Simulation summary

Formula  Space group  System  Functional  Remark  Result  measured
Nb₃Mo₃Al₂C₄  No. 164  -  MACE-MPA-0 (machine-learned potential)  -  energy of formation -0.33 eV per atom  -
Hf₂TaC₃  No. 139  -  DFT (PBE)  -  lattice constant a 3.246 Å; lattice constant c 13.74 Å; density 13.17 g/cm³; mean distance to the nearest neighbour 2.262 Å; shortest distance between two atoms 2.242 Å  -
SnCSi₆  No. 160  neutral C vacancy defect (Vac_C), 32-atom supercell  DFT (PBE)  -  mean outward shift of the defect site's first shell of neighbours 0.429 Å; largest shift of a host atom 1.663 Å  -
InGaO₃  No. 155  -  RPBE  -  volume 12.1 Å³ per atom  InGaO3 (P63/mmc): volume 11.42 Å³/atom (diffraction)
W  Pm-3n  (111) surface, 5.5 Å film  DFT (PBE)  doubtful: it includes the strain energy of another functional's geometry  surface energy 3.56 J/m²  W (Im-3m): mean surface energy 2.9 J/m² (crystal-vapor)
Nb₃WS₃Se₄Te  No. 8  -  r²SCAN+D3(BJ)  -  density 6.462 g/cm³; mean distance to the nearest neighbour 2.507 Å; lattice constant a 26.34 Å; lattice constant b 3.406 Å; lattice constant c 5.889 Å; β of the conventional cell 102.9 °  -
Mo₄S₃Se₃Te₂  No. 6  neutral Se vacancy defect (Vac_Se) (site 2 of 3), 24-atom supercell  r²SCAN+D3(BJ)  -  calculated gap between filled and empty levels 0.123 eV  -
SbTaSe4  Cm  sheet, 2 layers  PBE+D3(BJ)  -  cleavage energy 0.46 J/m²  -